DFT results

Li3Ag3Sn2 (Pmmm) by GGA-PBEsol → a 4.073 Å, cell parameter along the b axis 4.208 Å, cell length c 8.127 Å
trigonal SnSi₃ (P3m1) by GGA-PBEsol → a 4.015 Å, cell length c 6.671 Å, D_calc 3.618 g/cc, average nearest-neighbor distance 2.418 Å, shortest distance between non-H atoms 2.361 Å
Co2NiSi6 (P-3m1) by LDA → a 3.754 Å, cell length c 9.146 Å, D_calc 5.133 g/cc, average nearest-neighbor distance 2.272 Å, min. internuclear distance 2.252 Å
orthorhombic InScYN₃ (Imm2), C_N defect (next to 1 In, 4 Sc and 1 Y), under -1% of biaxial strain in the (100) plane, 16.7% C by GGA-PBE → a 3.311 Å, cell parameter along the b axis 3.399 Å, cell length c 14.03 Å, mean dopant–neighbour distance over the 6 closest atoms 2.362 Å, change in cell volume per atom 1.191 %
trigonal Ga₂InAs₃ (P3m1) by GGA-PBE → a 4.175 Å, cell length c 10.25 Å
rhombohedral Sn₄S₅Se₃ (R3m) by r²SCAN → a 7.498 Å, cell length c 18.52 Å
tetragonal InScMgC₂ (P4̄m2) by GGA-PBEsol → a 3.853 Å, cell length c 5.348 Å, D_calc 4.352 g/cc, average nearest-neighbor distance 2.284 Å, average distance from In to its 6 nearest neighbors 2.532 Å
InGa5P5As (P3m1), Ti substituting for Ga (site 4 of 5), 5% Ti by GGA-PBE → a 3.980 Å, cell length c 19.52 Å, mean dopant–neighbour distance over the 4 closest atoms 2.455 Å, change in cell volume per atom 0.422 %
Bi2Sb2Se3TeS2 (Pm) by PBE+D3(BJ) → a 7.045 Å, cell parameter along the b axis 4.071 Å, cell length c 9.794 Å, D_calc 6.638 g/cc, average nearest-neighbor distance 2.817 Å, β angle of the conventional unit cell 103.8 °
half-Heusler PtMnSb by GGA-PBEsol → a 6.141 Å [experimental value: a = 6.201 Å]
monoclinic Zn₅MgO₆ (Cm) by GGA-PBE → a 11.99 Å, cell parameter along the b axis 3.294 Å, cell length c 7.761 Å
orthorhombic Sn₃HfO₈ (Pmmm), Zr_Sn defect (site 2 of 3), 1 in 6 by r²SCAN → a 3.212 Å, cell parameter along the b axis 6.783 Å, cell length c 6.789 Å, mean dopant–neighbour distance over the 6 closest atoms 2.099 Å, change in cell volume per atom 0.823 %
TaC, (110)-oriented film, about 8 Å thick by GGA-PBEsol → a 3.142 Å, cell parameter along the b axis 4.443 Å, average nearest-neighbor distance 2.142 Å, height difference Δz between the highest and lowest atoms 6.309 Å
tetragonal Al₄Sr (I4/mmm) by GGA-PBEsol → a 4.417 Å, cell length c 11.20 Å [experimental value: a = 4.46 Å (BaAl4 type (D1_3), X-ray diffraction)]
rhombohedral Sb₂Te₃ (R3̄m) by PBE+D3(BJ) → a 4.276 Å, cell length c 29.75 Å, D_calc 6.625 g/cc, average nearest-neighbor distance 3.035 Å, mean interlayer distance 9.916 Å [experimental value: a = 4.25 Å (hexagonal cell), density 6.4918 g/cm³ (powder, X-ray density, XRD Rietveld refinement)]
Sb4Se3Te3 (P1), As substituting for Te (site 3 of 3), 1 in 9 by PBE+D3(BJ) → a 4.114 Å, cell parameter along the b axis 7.121 Å, cell length c 9.906 Å, mean dopant–neighbour distance over the 6 closest atoms 2.927 Å, change in cell volume per atom -2.347 %